First-principles data

[DFT-r2SCAN] MgBeSi2As4 [No. 82]: lattice parameter along the a axis = 5.578 Å, unit-cell edge length c = 10.88 Å, crystal density = 3.817 g/cm^3, mean nearest-neighbour distance = 2.356 Å, average bond length from As to its 4 closest atoms = 2.399 Å
[DFT-PBEsol] CeCuAl [No. 189]: lattice parameter along the a axis = 6.833 Å, unit-cell edge length c = 4.219 Å [measured: a = 7.176, c = 4.198 Å]
[DFT-r2SCAN] VW2Si6 [No. 139], Nb substitutional on vanadium, site fraction 1/4: lattice parameter along the a axis = 3.194 Å, unit-cell edge length c = 23.48 Å, average bond length at the dopant site (10 nearest neighbors) = 2.627 Å, change in cell volume per atom = 1.300 %
[DFT-r2SCAN] TaMnIr2 [P4/mmm]: lattice parameter along the a axis = 4.054 Å, unit-cell edge length c = 3.629 Å
[DFT-r2SCAN] MgInAlSe4 [No. 82]: lattice parameter along the a axis = 5.930 Å, unit-cell edge length c = 10.94 Å
[DFT-r2SCAN] Mg4In5Ga [No. 2]: lattice parameter along the a axis = 5.387 Å, b-axis lattice constant = 6.375 Å, unit-cell edge length c = 7.132 Å
[r²SCAN+rVV10] Ca2MnBr6 [C2/m]: lattice parameter along the a axis = 14.42 Å, b-axis lattice constant = 4.080 Å, unit-cell edge length c = 9.496 Å, crystal density = 3.739 g/cm^3, mean nearest-neighbour distance = 2.778 Å, interaxial angle β in the conventional cell = 102.3 deg
[DFT-HSE06] BaZrAs2O8 [No. 12]: lattice parameter along the a axis = 8.758 Å, b-axis lattice constant = 5.580 Å, unit-cell edge length c = 8.007 Å
[HSE06+D3] PtBr2I2 [No. 65], Se substitutional on I, site fraction 1/10: lattice parameter along the a axis = 8.331 Å, b-axis lattice constant = 9.259 Å, unit-cell edge length c = 3.930 Å, average bond length at the dopant site (2 nearest neighbors) = 2.451 Å, change in cell volume per atom = -0.255 %
[DFT-r2SCAN] La3Cu4Al4 [No. 121], Zn substitutional on Cu, site fraction 1/12: lattice parameter along the a axis = 7.710 Å, unit-cell edge length c = 7.709 Å, average bond length at the dopant site (4 nearest neighbors) = 2.570 Å, change in cell volume per atom = 0.546 %
[r²SCAN+D3(BJ)] InGaSe2 [No. 160], Cd substitutional on Ga (site 1 of 2), site fraction 1/8: lattice parameter along the a axis = 3.922 Å, unit-cell edge length c = 48.74 Å, average bond length at the dopant site (4 nearest neighbors) = 2.605 Å, change in cell volume per atom = 0.431 %
[DFT-r2SCAN] Na2MnSiO4 [No. 7], Sr substitutional on Na (site 1 of 2), site fraction 1/8: lattice parameter along the a axis = 5.380 Å, b-axis lattice constant = 5.694 Å, unit-cell edge length c = 8.827 Å, average bond length at the dopant site (4 nearest neighbors) = 2.459 Å, change in cell volume per atom = 3.566 %
[DFT-r2SCAN] Ti3Pd5 [P4/mmm], V substituting for Pd (next to 5 Pd and 5 Ti), 1 in 20: lattice parameter along the a axis = 3.267 Å, unit-cell edge length c = 11.54 Å, average bond length at the dopant site (10 nearest neighbors) = 2.759 Å, change in cell volume per atom = 0.293 %
[DFT-r2SCAN] Ti5Co6Cu [No. 71]: lattice parameter along the a axis = 4.045 Å, b-axis lattice constant = 6.116 Å, unit-cell edge length c = 12.04 Å, crystal density = 7.318 g/cm^3, mean nearest-neighbour distance = 2.474 Å, minimum atomic pair distance r_min = 2.447 Å
[DFT-PBEsol] LaPtGe2 [No. 11], Al substitutional on Ge (3-fold site), site fraction 1/16: lattice parameter along the a axis = 4.360 Å, b-axis lattice constant = 4.409 Å, unit-cell edge length c = 8.887 Å, average bond length at the dopant site (3 nearest neighbors) = 2.473 Å, change in cell volume per atom = 0.214 %
[DFT-PBEsol] In3Se2 [Fdd2]: lattice parameter along the a axis = 12.13 Å, b-axis lattice constant = 13.19 Å, unit-cell edge length c = 6.263 Å, crystal density = 6.660 g/cm^3, mean nearest-neighbour distance = 2.851 Å, minimum atomic pair distance r_min = 2.827 Å
[DFT-PBEsol] MnAl [No. 221], In substitutional on Al, site fraction 1/16: lattice parameter along the a axis = 2.930 Å, average bond length at the dopant site (8 nearest neighbors) = 2.596 Å, change in cell volume per atom = 1.718 %
[DFT-r2SCAN] Ni9Zn2Sb [P4/mmm], Pb substituting for Sb, 1 in 4: lattice parameter along the a axis = 3.621 Å, unit-cell edge length c = 10.62 Å, average bond length at the dopant site (12 nearest neighbors) = 2.633 Å, change in cell volume per atom = 0.600 %
[DFT-r2SCAN] NiAl5 [No. 140], Si substitutional on Al (10-fold site), site fraction 1/40: lattice parameter along the a axis = 6.162 Å, unit-cell edge length c = 9.739 Å, average bond length at the dopant site (10 nearest neighbors) = 2.638 Å, change in cell volume per atom = -0.420 %
[DFT-r2SCAN] LaY3Sc4O12 [No. 6], Al substitutional on Sc (site 2 of 2), site fraction 1/8: lattice parameter along the a axis = 5.451 Å, b-axis lattice constant = 7.899 Å, unit-cell edge length c = 5.703 Å, average bond length at the dopant site (6 nearest neighbors) = 1.969 Å, change in cell volume per atom = -2.020 %
[DFT-r2SCAN] In2Ga5P2As5 [No. 1], Cd substitutional on In (next to 4 As), site fraction 1/4: lattice parameter along the a axis = 4.004 Å, b-axis lattice constant = 7.015 Å, unit-cell edge length c = 12.26 Å, average bond length at the dopant site (4 nearest neighbors) = 2.612 Å, change in cell volume per atom = -0.312 %
[DFT-r2SCAN] MgLa2Rh3Ge4 [P-4m2]: lattice parameter along the a axis = 4.318 Å, unit-cell edge length c = 10.43 Å
[DFT-r2SCAN] Ti3Al3Si2C4 [P-3m1]: lattice parameter along the a axis = 3.061 Å, unit-cell edge length c = 17.63 Å
[DFT-r2SCAN] MgTi5Ni6 [No. 71]: lattice parameter along the a axis = 4.225 Å, b-axis lattice constant = 6.077 Å, unit-cell edge length c = 12.67 Å, crystal density = 6.287 g/cm^3, mean nearest-neighbour distance = 2.506 Å, average bond length from Ti to its 8 closest atoms = 2.577 Å